Calculated properties

Crystal & Symmetry & Case & Functional & Result & lab value \\
\hline
Ca2TlN & R-3m & - & DFT-LDA & mass density 5.80 g cm⁻³; density of states at the Fermi level 0.28 per eV per atom & - \\
Cu₂Ca₃O₄Br₂ & I4/mmm & - & r²SCAN & smallest principal value of ħω_p 0.07 eV; total solar absorptance of a smooth, flat surface 71 %; plasmonic quality factor −ε1/ε2 at 633 nm 0.00; spectral reflectance at 633 nm 14 %; visible light transmission (VLT) at 10 nm film thickness 91 % & - \\
ZrHfSeS₅ & Pm & - & HSE06+D3 & theoretical minimum direct energy gap 1.81 eV; mass density 5.29 g cm⁻³; E_compound − E_competing phases 1 meV per atom & - \\
ZnMg₃O₄ & Pm3̄m & carriers: electrons & full matrix elements in PBEsol, on HSE06's bands & electron mobility calculated with full electron–phonon matrix elements 290 cm²/(V s) & - \\
BiBr₃ (bismuth tribromide) & C2/m & - & a fit to the RPA's screening (on r²SCAN's bands) & reciprocal screening length 1.13 Å⁻¹ & - \\
NaBeP & P4/nmm & - & HSE & magnetization M 0.0 μB/atom & - \\
Sr₂OBr₂ & Ibam & - & r²SCAN+rVV10 & electron DOS mass 0.37 mₑ; minimum directional electron effective mass 0.32 mₑ; heaviest principal electron mass 0.41 mₑ; vertical energy gap from the conduction band edge to the next band up 1.60 eV; DOS effective mass md* for holes 6.78 mₑ; effective hole mass mh* along the direction of smallest mass 1.64 mₑ & - \\
rock-salt silver(I) bromide & - & - & r²SCAN & highest hole effective mass in any crystal direction 0.65 mₑ; separation ΔE between the top valence band and the next lower band at the hole band edge 0.00 eV; closest approach in energy of the next band to the lowest conduction band in the vicinity of the CBM 5.00 eV; smallest separation ΔE_min to the next band for near-edge hole states 0.00 eV & hole mass = 0.79 m_e (single crystal, polaron mass; one of two values from band anisotropy, cyclotron resonance) \\
baddeleyite-type tantalum oxynitride & - & temperature: 300 & Boltzmann equation in r²SCAN & mean phonon thermal conductivity at 300 K calculated with the r2SCAN functional 24.1 W/m·K; minimum over directions of the lattice thermal conductivity κl at 300 K from r2SCAN Boltzmann transport 22.81 W/m·K; κL anisotropy (max/min) at 300 K from the r²SCAN phonon BTE 1.09; mean phonon Γ/ω at 300 K (r2SCAN BTE) 0.9 %; coherence fraction κC/(κP + κC) at 300 K from r2SCAN BTE calculations 1 % & - \\
Ti₃Hf₅Ge₄O₂₄ & C2 & - & PBE0 & formation enthalpy -2.9 eV per atom & - \\
NbC & P63/mmc & - & r²SCAN & magnetization M 0.0 μB/atom & - \\
Ca3PbN & Pm-3m & - & GGA-PBEsol & ρ(300 K) 59 μΩ·cm & resistivity = 500 μΩ cm (polycrystal, 295 K, four-probe) \\